Simulation summary

With HSE06, we obtain for LiI (Fm-3m) a theoretical band gap of 5.18 eV. When LiI (Fm-3m) is measured, the band gap is 6.4 eV.
Calculations on ScAsSe<sub>2</sub>Te (No. 160) (in the unit cell of ScSbSe<sub>2</sub>Te) with PBE+D3(BJ) yield a mean distance to the nearest neighbour of 2.760 Å and a mean distance from the As site to its 6 nearest neighbours of 2.805 Å.
With revPBE, we obtain for ScNbSi<sub>2</sub> (No. 26) a density of states within about 0.2 eV of the Fermi level of 0.265 states/eV per atom.
With PET-OMAD-S (machine-learned potential), we obtain for K<sub>2</sub>TaVO<sub>6</sub> (No. 225) a lowest optical phonon at the zone centre (negative if imaginary) of -216.2 cm⁻¹.
Calculations on hexagonal ZnS (+1.5% uniaxial deformation along [1-100]) with PBE yield a lattice constant a of 3.884 Å, a lattice constant c of 6.290 Å, a density of 3.978 g/cm³, a mean distance to the nearest neighbour of 2.361 Å, a shortest distance from Zn to its first shell of neighbours of 2.361 Å and a longest distance from Zn to its first shell of neighbours of 2.370 Å. In experiments on unstrained ZnS (wurtzite 2H, P63mc), the density is 4.09 g/cm³ (X-ray density). In experiments on unstrained ZnS (wurtzite, P63mc), a = 3.84, c = 6.28 Å.
With MS2, we obtain for Au3CuSn4 (Pmma) a density of states within about 0.4 eV of the Fermi level of 0.358 states/eV per atom.
Calculations on a 2D form of Cr<sub>2</sub>I<sub>2</sub>ClBr<sub>3</sub> (strained +1% along both in-plane axes) with SCAN (remark: doubtful) yield an ionization potential of 6.84 eV.
Calculations on Ti<sub>2</sub>NbN<sub>3</sub> (No. 71) (+1.5% (001) biaxial strain) with rev-vdW-DF2 yield a density of states within about 0.2 eV of the Fermi level of 0.437 states/eV per atom.
Calculations on PtNi<sub>3</sub>Si<sub>4</sub> (No. 4) (+4.5% uniaxial deformation along [001]) with PBE yield a longest distance from Si to its first shell of neighbours of 2.874 Å and a mean transverse strain of -1.796 %.
Calculations on Al<sub>3</sub>GaO<sub>6</sub> (No. 8) (+3% (010) biaxial strain) with LDA yield a theoretical band gap of 3.07 eV. In the lab, Al3GaO6 (alloy, R-3c) shows a band gap of 7.88 eV (film, XPS energy-loss onset).
Calculations on Ni<sub>2</sub>Al<sub>2</sub>Si (No. 194) with PBE yield a lattice constant a of 3.757 Å and a lattice constant c of 11.63 Å.
Calculations on InAgHf<sub>2</sub>O<sub>6</sub> (No. 121) with PBE yield a mean electron effective mass of 0.29 electron masses.
Calculations on BaSr<sub>2</sub>Zr<sub>3</sub>O<sub>9</sub> (No. 123) with mBJ yield a hole mass (harmonic mean over directions) of 1.742 m_e.
Calculations on Mg<sub>2</sub>SnSiAs<sub>4</sub> (No. 82) (-3% (110) biaxial strain) with PET-OMAD-S (machine-learned potential) yield a volume of 24.6 Å³ per atom.
With Stillinger-Weber (force field), we obtain for HgZnSTe (No. 160) (+1% uniaxial deformation along [11-20]) an energy relative to the unstrained cell of 0.488 meV/atom and a uniaxial stress, positive in tension of 0.592 GPa.
With PBE, we obtain for chalcopyrite ZnSiAs<sub>2</sub> (No. 122) a hole mass (harmonic mean over directions) of 0.153 m_e.
With PBE0@PBE, we obtain for K6Si2O7 (P21/c) (at 8 GPa) a theoretical band gap of 6.87 eV.
Calculations on a sheet of In3GaSe3S with HSE06@PBE yield a theoretical band gap of 2.62 eV.
Calculations on ScAlO<sub>3</sub> perovskite (No. 62) (+1.2% (001) biaxial strain) with rigid-ion Morse (force field) yield a volume of 9.6 Å³ per atom. As measured, unstrained ScAlO3 (Pnma) has a volume of 9.30 Å³/atom (293 K, diffraction).
With LDA, we obtain for antifluorite Mg<sub>2</sub>Sn a longitudinal speed of sound in a polycrystal of 4.935 km/s, a transverse speed of sound in a polycrystal of 2.904 km/s and an elastic Debye temperature of 327.8 K. In experiments on it, the Debye temperature is 340 K (from elastic constants, from measured elastic constants).
Calculations on NiAl (No. 187) with PET-OMat-S (machine-learned potential) yield a volume of 12.5 Å³ per atom. In the lab, NiAl (Pm-3m) shows a volume of 11.96 Å³/atom (diffraction).
Calculations on PtPdSi<sub>2</sub> (No. 31) with RPBE yield a theoretical band gap of 0.00 eV.
Calculations on NiFe (R-3m) with LDA yield a density of states within about 0.2 eV of the Fermi level of 0.969 states/eV per atom, a mean Fermi velocity of 3.304 10⁵ m/s, a spin polarisation near the Fermi level of -47.61 % and a largest spin moment on one atom of 2.390 μB. Measurements on Fe0.5Ni0.5 (alloy, Fm-3m) find an ordered moment of 2.54 μB (single crystal, for Fe, 300 K, disordered, neutron scattering).
Calculations on Pb2SbVO6 (Pmm2) (+0.5% uniaxial strain along [010]) with PBEsol yield a net magnetic moment of 0.12 μB per atom.